{"formula": "NbMo2CrN4", "sg": "P2/m", "case": "-1.5% biaxial strain in the (100) plane", "xc": "MACE-MPA-0 (machine-learned potential)", "volume [Å³/atom]": 9.7}
{"formula": "In2GaBN4", "sg": "Cm", "xc": "DFT (PBE)", "volume [Å³/atom]": 12.1}
{"formula": "NiHg4", "sg": "Im-3m", "xc": "DFT (r2SCAN)", "volume [Å³/atom]": 22.7}
{"formula": "Co2NiSn", "sg": "Fm-3m", "xc": "MACE-MPA-0 (machine-learned potential)", "volume [Å³/atom]": 12.9}
{"formula": "AgCd2H3O", "sg": "P4/mmm", "xc": "DFT (PBEsol)", "volume [Å³/atom]": 13.0}
{"formula": "Ba2NbO6Sc", "sg": "Pmm2", "xc": "MACE-MPA-0+D3(BJ) (machine-learned potential)", "volume [Å³/atom]": 14.4}
{"formula": "Mg3O2S", "sg": "P-3m1", "xc": "WC", "volume [Å³/atom]": 12.1}
{"formula": "rhombohedral BiFeO3", "sg": "R3c", "case": "+1% uniaxial strain along [0001]", "lab value": "unstrained BiFeO3 (R3c): volume = 12.40 Å³/atom (10 K, diffraction)", "xc": "DFT (PBEsol)", "remark": "not the ground state; doubtful", "volume [Å³/atom]": 11.6}
{"formula": "TiMoS4", "sg": "P-6m2", "xc": "PBE+D3(BJ)", "volume [Å³/atom]": 17.7}
{"formula": "GaNa2", "sg": "I4/mcm", "xc": "DFT (LDA)", "volume [Å³/atom]": 25.1}
{"formula": "B7P8Sc", "sg": "Pmm2", "xc": "rev-vdW-DF2", "volume [Å³/atom]": 15.5}
{"formula": "NiO", "sg": "F-43m", "lab value": "NiO (Fm-3m): volume = 9.08 Å³/atom (diffraction)", "xc": "DFT (r2SCAN)", "remark": "doubtful", "volume [Å³/atom]": 10.9}
{"formula": "CHfNTi", "sg": "P4/mmm", "case": "-1% biaxial strain in the (001) plane", "xc": "PET-MAD-S 1.6 (machine-learned potential)", "volume [Å³/atom]": 10.8}
{"formula": "ScTlS2", "sg": "P63/mmc", "xc": "DFT (LDA)", "volume [Å³/atom]": 21.3}
{"formula": "Na3BiO4", "sg": "Cmmm", "case": "-0.8% biaxial strain in the (001) plane", "lab value": "unstrained Na3BiO4 (P2/c): volume = 13.08 Å³/atom (diffraction)", "xc": "PET-OMat-S (machine-learned potential)", "volume [Å³/atom]": 13.4}
{"formula": "PtSe4Zr", "sg": "P-3m1", "case": "+0.8% biaxial strain in the (0001) plane", "xc": "GFN1-xTB (tight binding)", "remark": "doubtful: it relaxed to a cell whose proportions differ from the given one's by over 8%", "volume [Å³/atom]": 21.3}
{"formula": "YInAl2N4", "sg": "Pmm2", "xc": "DFT (PBEsol)", "volume [Å³/atom]": 11.0}
{"formula": "Al4Ni2W3", "sg": "C222", "xc": "EAM (force field)", "volume [Å³/atom]": 16.0}
{"formula": "pyrochlore Cd2O7Ta2", "case": "+4.5% biaxial strain in the (110) plane", "lab value": "unstrained Cd2O7Ta2 (Fd-3m): volume = 12.71 Å³/atom (diffraction)", "xc": "DFT (PBEsol)", "volume [Å³/atom]": 13.5}
{"formula": "Ba2ZrHfO6", "sg": "P4/mmm", "xc": "DFT (PBE)", "volume [Å³/atom]": 15.0}
{"formula": "MoS5SeW2", "sg": "Cm", "case": "-1% uniaxial strain along [010]", "xc": "PBE+D3(BJ)", "volume [Å³/atom]": 17.7}
{"formula": "In4AsSb3", "sg": "P-4m2", "xc": "DFT (PBEsol)", "volume [Å³/atom]": 33.0}
{"formula": "AlBIn4N6", "sg": "P3m1", "xc": "DFT (PBEsol)", "volume [Å³/atom]": 13.0}
{"formula": "CsKPdF6", "sg": "F-43m", "xc": "DFT (LDA)", "volume [Å³/atom]": 16.3}
{"formula": "zinc blende InN", "lab value": "InN (P63mc): volume = 15.39 Å³/atom (diffraction)", "xc": "DFT (PBE)", "volume [Å³/atom]": 16.1}
{"formula": "ordered ZrW0.5Mo1.5N3", "sg": "P3m1", "xc": "DFT (PBEsol)", "volume [Å³/atom]": 10.5}
{"formula": "ordered HgS0.25Se0.75", "sg": "Cm", "xc": "MACE-MPA-0 (machine-learned potential)", "volume [Å³/atom]": 30.1}
{"formula": "RuNiPd", "sg": "Fmm2", "xc": "DFT (PBE)", "volume [Å³/atom]": 13.7}
{"formula": "ordered Hf0.25Zr0.5Ti0.25Si", "sg": "Pm", "xc": "DFT (PBE)", "volume [Å³/atom]": 16.9}
{"formula": "ordered Hf0.5Zr0.5SiO4", "sg": "I-4m2", "xc": "PET-MAD-S 1.6 (machine-learned potential)", "volume [Å³/atom]": 10.9}
{"formula": "Hf3GeO8", "sg": "P4/mmm", "xc": "MACE-MPA-0 (machine-learned potential)", "volume [Å³/atom]": 10.5}
{"formula": "Bi2La", "sg": "Cmmm", "xc": "MACE-MPA-0 (machine-learned potential)", "volume [Å³/atom]": 32.8}